[HSE] FeRbSeS (Immm): theoretical Eg^dir = 2.27 eV
[r²SCAN] TcZrSb (I4/mmm): r2SCAN resistivity of a square wire of width 8 nm at 300 K = 48.9 μΩ-cm
[r²SCAN+rVV10] Mn3As2 (P-3m1): site magnetic moment (max.) = 4.27 Bohr magnetons, magnetization = 0.00 T, energy of the lowest non-ferromagnetic order relative to the ferromagnetic state = -338 meV per magnetic atom [expt.: Mn3As2 (C2/m): ordered moment = 4.48 μB (for Mn, give or take 0.13, the largest of four Mn sites, at 3 K, by neutron diffraction, on a powder), saturation moment per atom = 0.1938 μB (magnetometry)]
[HSE] ZnNd2BaO5 (I4/mcm) (remark: 4f levels left out): theoretical Eg^dir = 4.73 eV
[r²SCAN+rVV10, averaged at 300 K] CaMn2As2 (P-3m1): avg. mh* = 0.46 m₀
[r²SCAN+rVV10] TiSiSe4 (C2/m): static relative permittivity = 19
[HSE] MgHfF6 (R-3): theoretical Eg^dir = 9.92 eV
[r²SCAN] Sn4NiLu (Cmmm): solar absorptivity of a planar surface = 34 %, plasmonic FOM (−Re ε/Im ε) at 633 nm = 0.34, optical reflectance for 633 nm light = 64 %, visible light transmission (VLT) at 10 nm film thickness = 19 %, polarization-dependent reflectance difference (633 nm) = 1 points, intermediate-to-maximum principal plasma frequency ratio = 0.90